Computed values

1. rhombohedral AgIn2Zn (R-3m), -1.2% biaxial strain in the (0001) plane: hybrid DFT (HSE06) (remark: doubtful: the k-mesh, or the interpolation on it, may be too coarse) electronic DOS in a window of about ±0.2 eV centered on the Fermi energy 0.243 states/eV per atom, mean Fermi velocity ⟨vF⟩ 10.52 10⁵ m/s
2. orthorhombic CuLa3 (Imm2): DFT (r2SCAN) electronic DOS in a window of about ±0.2 eV centered on the Fermi energy 1.068 states/eV per atom, mean Fermi velocity ⟨vF⟩ 2.760 10⁵ m/s, energy relative to the Pnma phase 36.93 meV per atom
3. orthorhombic N3Zr4 (Cmmm): r²SCAN+rVV10 electronic DOS in a window of about ±0.2 eV centered on the Fermi energy 0.388 states/eV per atom
4. tetragonal MgY2 (I4/mmm), +2.25% biaxial strain in the (100) plane, other dimensions held: hybrid DFT (HSE06) electronic DOS in a window of about ±0.2 eV centered on the Fermi energy 0.852 states/eV per atom, mean Fermi velocity ⟨vF⟩ 2.989 10⁵ m/s, E_strained − E_unstrained 8.904 meV per atom, mean biaxial stress (tension positive) 2.021 GPa
5. hexagonal Cu3Sn (P63/mmc), +2.4% biaxial strain in the (11-20) plane: WC electronic DOS in a window of about ±0.2 eV centered on the Fermi energy 0.286 states/eV per atom
6. Cr (P63/mmc): DFT (LDA) electronic DOS in a window of about ±0.2 eV centered on the Fermi energy 1.591 states/eV per atom, mean Fermi velocity ⟨vF⟩ 2.593 10⁵ m/s
7. Sc4CoCu2Ga (R-3m), -2.4% biaxial strain in the (10-10) plane: hybrid DFT (HSE06) electronic DOS in a window of about ±0.2 eV centered on the Fermi energy 0.475 states/eV per atom, E_strained − E_unstrained 10.47 meV per atom, mean biaxial stress (tension positive) -4.152 GPa
8. cubic PdRuSc2 (Fm-3m): DFT (r2SCAN) electronic DOS in a window of about ±0.2 eV centered on the Fermi energy 0.349 states/eV per atom, mean Fermi velocity ⟨vF⟩ 5.075 10⁵ m/s
9. L10 CoPt: HSE03 (remark: doubtful: the run may have ended in a false, metastable or unconverged electronic or spin state) electronic DOS in a window of about ±0.2 eV centered on the Fermi energy 0.384 states/eV per atom, spin polarisation of the electronic states near the Fermi level -38.00 %, largest single-site spin moment (m_max) 2.451 μ_B [experiment: ordered moment = 1.7 μB (for Co, on a powder)]
10. tetragonal AlCo2Ta2 (P4/mbm): DFT (LDA) electronic DOS in a window of about ±0.2 eV centered on the Fermi energy 0.595 states/eV per atom
11. rhombohedral Ga2SeTe2 (R3m), on the lattice of Sb2SeTe2: DFT (LDA) (remark: doubtful: a control may not isolate what it is meant to, or may not be quite as described) electronic DOS in a window of about ±0.2 eV centered on the Fermi energy 0.403 states/eV per atom
12. trigonal Ni3Pb4Pt2 (P3m1), -2.25% biaxial strain in the (0001) plane, other dimensions held: DFT (r2SCAN) electronic DOS in a window of about ±0.2 eV centered on the Fermi energy 0.476 states/eV per atom, mean biaxial stress (tension positive) -6.649 GPa
13. hexagonal OZr3 (P6322), at 10 GPa: TM electronic DOS in a window of about ±0.2 eV centered on the Fermi energy 0.620 states/eV per atom
14. rhombohedral BC2V6 (R-3): DFT (LDA) electronic DOS in a window of about ±0.2 eV centered on the Fermi energy 0.849 states/eV per atom
15. PdWS2Se2 (C2/m): DFT (LDA) electronic DOS in a window of about ±0.2 eV centered on the Fermi energy 0.537 states/eV per atom
16. tetragonal AlMgPt2 (P4/mmm), +1% uniaxial strain along [001], other dimensions held: MS0 electronic DOS in a window of about ±0.2 eV centered on the Fermi energy 0.238 states/eV per atom, mean Fermi velocity ⟨vF⟩ 8.718 10⁵ m/s, E_strained − E_unstrained 1.148 meV per atom, σ_uniaxial (tensile > 0) 2.353 GPa
17. hexagonal elemental manganese (P63/mmc), at 15 GPa: DFT-PBEsol electronic DOS in a window of about ±0.2 eV centered on the Fermi energy 1.248 states/eV per atom
18. monoclinic GePb4Sn (Cm), at 2 GPa: r²SCAN+D3(BJ) electronic DOS in a window of about ±0.2 eV centered on the Fermi energy 0.177 states/eV per atom
19. monoclinic BiNb2Ni (P21/m), -0.5% biaxial strain in the (010) plane: v2-sregTM electronic DOS in a window of about ±0.2 eV centered on the Fermi energy 0.840 states/eV per atom
20. Ca2Cu3Zn (R-3m): hybrid DFT (HSE06) electronic DOS in a window of about ±0.2 eV centered on the Fermi energy 0.350 states/eV per atom
21. NaCl-type gallium monotelluride, +1% uniaxial strain along [110]: DFT (r2SCAN) electronic DOS in a window of about ±0.2 eV centered on the Fermi energy 0.396 states/eV per atom, mean Fermi velocity ⟨vF⟩ 11.37 10⁵ m/s, E_strained − E_unstrained 0.327 meV per atom, σ_uniaxial (tensile > 0) 0.541 GPa
22. MnNbO3 (R-3c): v2-sregTM electronic DOS in a window of about ±0.2 eV centered on the Fermi energy 0.295 states/eV per atom, spin polarisation of the electronic states near the Fermi level -81.35 %, largest single-site spin moment (m_max) 4.316 μ_B
23. tetragonal Si2W3 (P4/mbm): DFT-PBEsol electronic DOS in a window of about ±0.2 eV centered on the Fermi energy 0.560 states/eV per atom, GH 87.71 GPa, Young's modulus (Voigt–Reuss–Hill average) 237.2 GPa, C11 340.9 GPa, C12 245.9 GPa, C13 224.5 GPa
24. monoclinic P4TaTi3 (C2): DFT (r2SCAN) electronic DOS in a window of about ±0.2 eV centered on the Fermi energy 0.879 states/eV per atom
25. monoclinic Cr2Mn (C2/m), -3% biaxial strain in the (010) plane: DFT-PBEsol electronic DOS in a window of about ±0.2 eV centered on the Fermi energy 1.196 states/eV per atom, E_strained − E_unstrained 34.66 meV per atom, mean biaxial stress (tension positive) -17.34 GPa
26. orthorhombic AlZnZr2 (Pmmm): GAM electronic DOS in a window of about ±0.2 eV centered on the Fermi energy 0.786 states/eV per atom, mean Fermi velocity ⟨vF⟩ 2.890 10⁵ m/s, GH 54.68 GPa, Young's modulus (Voigt–Reuss–Hill average) 140.4 GPa, polycrystalline Poisson's ratio ν (Hill average) 0.284, polycrystalline longitudinal sound velocity 5.493 km s⁻¹
27. hexagonal vanadium(II) selenide (P63/mmc), +2.4% uniaxial strain along [1-100]: DFT-PBEsol (remark: not the ground state) electronic DOS in a window of about ±0.2 eV centered on the Fermi energy 0.908 states/eV per atom, mean Fermi velocity ⟨vF⟩ 2.196 10⁵ m/s, spin polarisation of the electronic states near the Fermi level 44.61 %, largest single-site spin moment (m_max) 1.742 μ_B, E_strained − E_unstrained 1.775 meV per atom, σ_uniaxial (tensile > 0) 1.755 GPa
28. orthorhombic In2Te (Fmm2): DFT-PBEsol electronic DOS in a window of about ±0.2 eV centered on the Fermi energy 0.374 states/eV per atom, mean Fermi velocity ⟨vF⟩ 7.702 10⁵ m/s
29. trigonal Ge3S2Te4 (P3m1), on the lattice of Hf3S2Te4: HSE06+D3(BJ) electronic DOS in a window of about ±0.2 eV centered on the Fermi energy 0.361 states/eV per atom
30. TiFeSi2 (Fm-3m), on the lattice of MnFeSi2: PBEsol+SOC electronic DOS in a window of about ±0.2 eV centered on the Fermi energy 0.852 states/eV per atom, largest single-site spin moment (m_max) 1.003 μ_B, largest single-atom μ_orb (magnitude) 0.009 μ_B
31. rhombohedral Cu3Se2 (R32), at 12 GPa: HISS electronic DOS in a window of about ±0.2 eV centered on the Fermi energy 0.379 states/eV per atom
32. trigonal MnSeTe (P3m1): PBEsol+SOC electronic DOS in a window of about ±0.2 eV centered on the Fermi energy 0.475 states/eV per atom, largest single-site spin moment (m_max) 3.213 μ_B, largest single-atom μ_orb (magnitude) 0.055 μ_B